{"formula": "Cs₂Se₈Sn₃Zn", "sg": "P2₁2₁2₁", "xc": "DFT (PBE)", "remark": "it relaxed far from the starting structure", "formation energy [eV/atom]": -0.69}
{"formula": "FeAl", "sg": "Pm-3m", "xc": "AM05", "isotropic shear modulus [GPa]": 113, "isotropic Young's modulus [GPa]": 283, "isotropic Poisson's ratio": 0.253, "elastic constant C11 [GPa]": 283, "elastic constant C12 [GPa]": 145, "elastic constant C13 [GPa]": 145, "experiment": "Young's modulus 250 GPa (B2, polycrystal, typical for 40-49 at.% Al)"}
{"formula": "B₄Mn₃", "sg": "Immm", "xc": "PBE0", "lattice constant a [Å]": 2.995, "lattice constant b [Å]": 3.186, "lattice constant c [Å]": 12.888, "experiment": "a = 2.96, b = 3.032, c = 12.86 Å (diffraction, on the paper's own axes)"}
{"formula": "Ti4O7", "sg": "P-1", "xc": "BLYP", "lattice constant a [Å]": 5.683, "lattice constant b [Å]": 7.014, "lattice constant c [Å]": 7.225, "cell angle α [degrees]": 64.27, "cell angle β [degrees]": 71.09, "cell angle γ [degrees]": 75.06, "experiment": "a = 5.593 Å (X-ray diffraction, on the paper's own axes)"}